How well do first-principles methods describe Mg5Pt10Si16 (F-43m)?

Volume. Calculations give 16.16 Å³/atom with r2SCAN. In the lab it is 16.01 Å³/atom (diffraction).